Within vdW-DF2, TiPtPd2 (space group P4/mmm) is found to have a cell volume per atom of 16.5 A^3/atom. Within MACE-MPA-0 (machine-learned potential), L21 MnCo₂Si is found to have a cell volume per atom of 11.0 A^3/atom. Experimentally, MnCo2Si (Fm-3m) has a volume of 11.09 Å³/atom (diffraction). Within r2SCAN+rVV10, InGa6P4Sb3 (space group Cm) is found to have a cell volume per atom of 24.1 A^3/atom. Within PET-OMat-S (machine-learned potential), Fe2Pt3Co (space group C2/m) is found to have a cell volume per atom of 13.8 A^3/atom.